Computed values

| formula | space group | system | method | remark | result | expt. |
|---|---|---|---|---|---|---|
| Ag₂CaSiO₄ | I4̄2m, tetragonal | - | BLYP | doubtful: it includes the strain energy of another functional's geometry | formation energy from the elements -1.85 eV per atom | - |
| ordered MoReS₃.₅Se₀.₅ | P3m1, trigonal | - | PBE | - | electronic DOS in a window of about ±0.4 eV centered on the Fermi energy 0.396 states/eV per atom | - |
| ordered TiSe₀.₅S₀.₅ | Imm2, orthorhombic | - | r2SCAN | - | a-axis length 3.345 Å; length of lattice vector b 6.611 Å; lattice parameter c 5.797 Å; crystal density 5.357 g/cm³; mean nearest-neighbour distance 2.526 Å | - |
| ordered In₀.₄Ga₀.₄Al₀.₂As | C2, monoclinic | - | r²SCAN+D3(BJ) | doubtful: it includes the strain energy of another functional's geometry | energy difference ΔE with respect to the Imm2 arrangement having 40% dissimilar-atom pairs -1.155 meV/atom | - |
| Ag₃Na₅O₄ | I4/mmm, tetragonal | - | MACE-MPA-0 (machine-learned potential) | - | frequency of the lowest Γ-point optical mode (negative values denote imaginary frequencies) 28.23 1/cm | - |
| monoclinic LiVO₃ | - | uniaxial strain ∥ [001]: -3% | PBEsol | - | longest Li–X distance (X = first-shell neighbor) 2.204 Å; average strain perpendicular to the loading direction 1.037 % | - |
| Sr2ZrTiO6 | Amm2 | - | rigid-ion Morse (force field) | doubtful | mean atomic volume 13.3 Å³/atom | - |
| AlTaO4 | C2/m | +4.5% uniaxial strain along [010] | PET-MAD-S 1.6 (machine-learned potential) | - | mean atomic volume 12.0 Å³/atom | unstrained AlTaO4 (C2/m): volume = 11.73 Å³/atom (diffraction) |
| La₂RuAlO₆ | Fm3̄m, cubic | - | LDA | - | frequency of the lowest Γ-point optical mode (negative values denote imaginary frequencies) -172.6 1/cm | - |
| RbKCuBr₄ | I4̄m2, tetragonal | - | HSE06 | - | maximum site-projected spin moment 0.546 Bohr magnetons | - |
| KCrSe₂ | R3m, rhombohedral | lattice fixed to that of KTiSe₂ | PBE | - | maximum site-projected spin moment 3.308 Bohr magnetons | - |
| ZrGeO4 | P2/c | - | PBEsol | - | mean bond length between the Ge site and its 6 nearest neighbours 1.929 Å | - |
| PdS | P4₂/mmc, tetragonal | lattice fixed to that of PtS | PBE | without LO-TO splitting | highest optical phonon frequency at Γ 396 1/cm | unstrained PdS (tetragonal PdS, P42/m): highest zone-centre phonon = 400.1 cm⁻¹ (ceramic, 10 K, Raman scattering) |
| LaTiAl₂O₆ | P3̄m1, trigonal | - | SevenNet-0 (machine-learned potential) | - | frequency of the lowest Γ-point optical mode (negative values denote imaginary frequencies) 95.77 1/cm | - |
| ordered ZnS₀.₇₅Se₀.₂₅ | P3m1, trigonal | - | PBEsol | - | stiffness matrix element C33 140.1 GPa; stiffness matrix element C44 27.47 GPa | - |
| RuIrCo | P3m1, trigonal | (0001) plane strained biaxially by -2.25% | SevenNet-l3i5 (machine-learned potential) | - | mean atomic volume 12.9 Å³/atom | - |
| TaWMo2 | P2/m | -1% biaxial strain in the (001) plane | RPBE | - | mean atomic volume 16.5 Å³/atom | - |
| Sn₄C₃Ge | P3m1, trigonal | uniaxial strain ∥ [0001]: -1.5% | LDA | - | electronic DOS in a window of about ±0.2 eV centered on the Fermi energy 0.191 states/eV per atom | - |
| PdNi3 | C2/m | - | MEAM (force field) | without LO-TO splitting | highest optical phonon frequency at Γ 283 1/cm | - |
| ZnTaN2 | P-6m2 | - | WC | - | mean atomic volume 10.5 Å³/atom | - |
| As | C2/m, monoclinic | - | PBE+D3(BJ) | - | closest interatomic contact involving arsenic 2.688 Å | - |
| ordered GaP₀.₂As₀.₈ | I4̄m2, tetragonal | - | MACE-MPA-0 (machine-learned potential) | - | shear modulus (VRH average) 36.56 GPa; E_Hill 93.15 GPa; stiffness matrix element C11 126.3 GPa; stiffness matrix element C12 30.28 GPa; stiffness matrix element C13 52.64 GPa; stiffness matrix element C33 94.96 GPa | - |
| TiCoAl₂ | I4/mmm, tetragonal | - | PBE | - | electronic DOS in a window of about ±0.2 eV centered on the Fermi energy 0.770 states/eV per atom; Fermi-surface average of v_F 2.020 10⁵ m/s; spin polarization near the Fermi level 67.31 %; maximum site-projected spin moment 0.653 Bohr magnetons | - |
| Ta3B2Si | P-3m1 | - | PET-OMAD-S (machine-learned potential) | without LO-TO splitting | highest optical phonon frequency at Γ 657 1/cm | - |